r2SCAN+D3(BJ)-ATM run on Ti₃Ga (I4/mmm) finished: volume = 16 Å³/atom; vs experiment: Ti3Ga (P63/mmc): volume = 16.54 Å³/atom (diffraction)
N12 run on CsB₂NbO₆ (R3̄m) finished: volume = 14 Å³/atom; vs experiment: CsB2NbO6 (Pmn21): volume = 14.58 Å³/atom (diffraction)
SG4 run on CsBrF6 (R-3m), +0.75% biaxial strain in the (11-20) plane finished: volume = 21 Å³/atom; vs experiment: unstrained CsBrF6 (R-3): volume = 17.48 Å³/atom (diffraction)
rVV10 run on Zr₄S₂Se₅Te (P3m1) finished: volume = 26 Å³/atom
rMS-RPBEl run on Al2BP3 (Imm2) finished: volume = 18 Å³/atom
DFT-r2SCAN run on V₄ReMo₃ (Fmmm) finished: volume = 14 Å³/atom
DFT (LDA) run on In2Al2PAs3 (Fmm2) finished: volume = 24 Å³/atom
SevenNet-0+D3(BJ) (machine-learned potential) run on TaNb₂Se₆H₃ (Cm) finished: volume = 18 Å³/atom